{"formula": "RbLiTeF6", "sg": "P312", "xc": "DFT-HSE06", "calculated band gap [eV]": 5.12}
{"formula": "VAu", "sg": "P4/mmm", "xc": "DFT-HSE06", "calculated band gap [eV]": 0.00}
{"formula": "MgGa2SiN4", "sg": "I-42m", "xc": "DFT-HSE06", "calculated band gap [eV]": 4.19}
{"formula": "CdHg6Te7", "sg": "R3m", "xc": "HISS", "calculated band gap [eV]": 0.40}
{"formula": "Li2HgGeS2Te2", "sg": "Fmm2", "xc": "DFT-HSE06", "calculated band gap [eV]": 1.06}
{"formula": "NbCuAl", "sg": "P4/nmm", "xc": "r2SCAN+SOC", "calculated band gap [eV]": 0.00}
{"formula": "Tl2BiOF5", "sg": "I4mm", "case": "on the lattice of Cs2BiOF5", "xc": "PBE0", "calculated band gap [eV]": 4.69}
{"formula": "BaZrAsPO8", "sg": "Cm", "case": "-2.4% biaxial strain in the (001) plane", "xc": "DFT-HSE06", "calculated band gap [eV]": 5.99}
{"formula": "Ba2CuZn", "sg": "R3m", "case": "at 1.5 GPa", "xc": "DFT-PBEsol", "calculated band gap [eV]": 0.00}
{"formula": "RbNa2Sc3Te6", "sg": "Cm", "xc": "DFT-HSE06", "calculated band gap [eV]": 1.56}
{"formula": "HgBe3S2Se2", "sg": "Pmm2", "xc": "evGW@r2SCAN", "calculated band gap [eV]": 2.97}
{"formula": "LuBiO2S", "sg": "P3m1", "xc": "TASK", "calculated band gap [eV]": 3.36}
{"formula": "BaAuZn2", "sg": "R-3m", "xc": "DFT-HSE06", "calculated band gap [eV]": 0.00}
{"formula": "SrCuZnGa", "sg": "R3m", "xc": "DFT-HSE06", "calculated band gap [eV]": 0.00}
{"formula": "SrCd4Se2S3", "sg": "Immm", "xc": "GW (G₀W₀@HSE06)", "calculated band gap [eV]": 1.42}
{"formula": "NbCoSi", "sg": "F-43m", "xc": "M06-SX", "calculated band gap [eV]": 1.80}
{"formula": "HfPt2Ge3", "sg": "Pm", "xc": "HSE03", "calculated band gap [eV]": 0.00}
{"formula": "Pb3Ge5", "sg": "Amm2", "case": "+2.25% biaxial strain in the (010) plane", "xc": "HSEsol+SOC", "calculated band gap [eV]": 0.00}
{"formula": "ZrSe2Br2", "sg": "C2/m", "case": "-3.6% biaxial strain in the (001) plane", "xc": "r2SCAN+D3(BJ)", "calculated band gap [eV]": 1.43}
{"formula": "ilmenite-type ZnSiO3", "case": "-0.75% uniaxial strain along [1-100]", "xc": "GLLB-SC", "calculated band gap [eV]": 6.47}
{"formula": "rhombohedral LiNbO3", "sg": "R3c", "xc": "DFT-HSE06", "calculated band gap [eV]": 5.03, "observed": "band gap 3.95 eV (optical absorption)"}
{"formula": "MgCoGe", "sg": "P4/nmm", "case": "+1.5% biaxial strain in the (001) plane, other dimensions held", "xc": "HISS", "calculated band gap [eV]": 0.00}
{"formula": "Ti4NiCu3", "sg": "P4mm", "xc": "DFT-HSE06", "calculated band gap [eV]": 0.00}
{"formula": "Ag3AuTeSe", "sg": "R3", "case": "+0.8% biaxial strain in the (0001) plane", "xc": "DFT-HSE06", "calculated band gap [eV]": 1.05}
{"formula": "MgAgGaS3", "sg": "Cm", "xc": "r2SCAN+D3(BJ)", "calculated band gap [eV]": 1.45}
{"formula": "AgLaSn", "sg": "I4/mmm", "xc": "AM05", "calculated band gap [eV]": 0.00}
{"formula": "La2Ru2GeSi", "sg": "P4mm", "case": "at 6 GPa", "xc": "DFT-HSE06", "calculated band gap [eV]": 0.00}
{"formula": "Y2S2Te", "sg": "P-3m1", "xc": "TASK", "calculated band gap [eV]": 2.59}
{"formula": "CuInSiO4", "sg": "Imma", "xc": "HSE12s", "calculated band gap [eV]": 1.87}
{"formula": "Mg2ZrAu4Ge", "sg": "P4/mmm", "case": "on the lattice of Mg2ZrRh4Ge", "xc": "DFT-HSE06", "calculated band gap [eV]": 0.00}
{"formula": "TaNbCo6Al4", "sg": "I4/mmm", "case": "-2.25% biaxial strain in the (001) plane", "xc": "AM05", "calculated band gap [eV]": 0.00}
{"formula": "ZnIn2Se4", "sg": "P-42m", "case": "+2% biaxial strain in the (001) plane, other dimensions held", "xc": "DFT-HSE06", "calculated band gap [eV]": 1.70, "observed": "unstrained ZnIn2Se4 (defect chalcopyrite, I-4): band gap 1.82 eV (photoelectric)"}